WFeMnBa4SbO12 [P42mc, tetragonal] was studied in r²SCAN, where its incompressibility equals 123 GPa. Within r²SCAN, Fe3N [C2221, orthorhombic] is found to have an incompressibility of 171 GPa. In experiments on Fe3N (ε, P6322), the bulk modulus is 172 GPa. GaFeSr2AsO3 [P4/nmm, tetragonal] was studied in GGA-PBEsol, where its incompressibility equals 101 GPa. Al5PdCu4O10 [R-3m, rhombohedral] was studied in r²SCAN, where its incompressibility equals 192 GPa. beta-B2O3 [Cmc21] was studied in r2SCAN+rVV10, where its incompressibility equals 173 GPa. In the lab, it shows a bulk modulus of 169 GPa (powder, synchrotron X-ray diffraction in a diamond anvil cell). Within r²SCAN, Co2FeHf3N [F-43m, cubic] is found to have an incompressibility of 173 GPa. Mn13Ta14Zr3 [P4/mmm, tetragonal] was studied in r²SCAN, where its incompressibility equals 202 GPa. Within r²SCAN, Be36V3Ta8Mg2C30 [P4/mmm, tetragonal] is found to have an incompressibility of 225 GPa. Fe5B2Sb [I4/mcm, tetragonal] was studied in r²SCAN, where its incompressibility equals 137 GPa. ponomarevite (Cu4K4OCl10) was studied in r2SCAN+U, where its incompressibility equals 17 GPa. Ni2Fe4Y9 [P-1, triclinic] was studied in r²SCAN, where its incompressibility equals 55 GPa. black As was studied in r2SCAN+rVV10, where its incompressibility equals 32 GPa. In experiments on As (R-3m), the bulk modulus is 59 GPa.